{"formula": "L12 ScRh₃", "xc": "HSE06", "formation energy [eV per atom]": -0.73, "experiment": "formation enthalpy -207 kJ/mol (give or take 0.015, by direct synthesis calorimetry)"}
{"formula": "1T-GeI₂", "xc": "r²SCAN+rVV10, corrected for spin-orbit coupling", "formation energy [eV per atom]": -0.29, "experiment": "formation enthalpy -92 kJ/mol, or -0.318 eV/atom (298 K)"}
{"formula": "kesterite Cu₂ZnGeSe₄", "xc": "r²SCANh", "formation energy [eV per atom]": -0.49}
{"formula": "orthorhombic Sr(OH)₂", "sg": "Pnma", "xc": "vdW-DF3-opt2", "formation energy [eV per atom]": -1.96, "experiment": "formation enthalpy -959.4 kJ/mol (298 K)"}
{"formula": "monoclinic K₃Mo₁₀O₃₀", "sg": "C2/m", "xc": "optB86b-vdW", "formation energy [eV per atom]": -2.15}
{"formula": "triclinic LiSrAl₃N₄", "sg": "P-1", "xc": "HSEsol", "formation energy [eV per atom]": -1.33}
{"formula": "hexagonal Laves phase GdRu₂", "xc": "r²SCAN+D4", "formation energy [eV per atom]": -0.25, "experiment": "formation enthalpy -65.1 kJ/mol, or -0.2249 eV/atom (powder, direct synthesis calorimetry)"}
{"formula": "L21 Pd₂ZrAl", "xc": "revPBE", "formation energy [eV per atom]": -0.80}
{"formula": "CrSb2", "sg": "Pnnm", "xc": "PBE+D3", "remark": "D3 may have made this false", "formation energy [eV per atom]": -0.05}
{"formula": "cooperite (PtS)", "xc": "B3LYP", "formation energy [eV per atom]": -0.64, "experiment": "formation enthalpy -19.7 kcal/mol (298 K)"}
{"formula": "RbCu2VS4", "sg": "Ama2", "xc": "BLYP", "formation energy [eV per atom]": -0.92}
{"formula": "hexagonal Lu₅Si₃", "sg": "P6₃/mcm", "xc": "SCAN", "formation energy [eV per atom]": -0.73}
{"formula": "orthorhombic Bi₂ZnB₂O₇", "sg": "Pba2", "xc": "PBE+D3", "formation energy [eV per atom]": -1.83}
{"formula": "hexagonal K₂ReH₉", "sg": "P-62m", "xc": "BLYP", "formation energy [eV per atom]": -0.27}
{"formula": "long-period superstructure ε-Cu₃Sn", "xc": "optB86b-vdW", "formation energy [eV per atom]": 0.00, "experiment": "Cu3Sn (ε): formation enthalpy -33 kJ/mol (298 K)"}
{"formula": "PbBiO2Cl", "sg": "Cmcm", "xc": "LDA", "formation energy [eV per atom]": -1.50}